Within HSE06, cubic Cs$_2$RbLuH$_6$ [Fm$\bar{3}$m, no. 225] is found to have a theoretical direct band gap of 3.96 eV and a theoretical band gap including spin-orbit coupling of 3.89 eV.
When NaLi3GeO4 (I41/a) is measured, the volume is 10.90 Å³/atom (293 K, diffraction). tetragonal NaLi$_3$GeO$_4$ [I4$_1$/a, no. 88] was studied in r2SCAN, where its average volume per atom equals 10.7 Å³ per atom.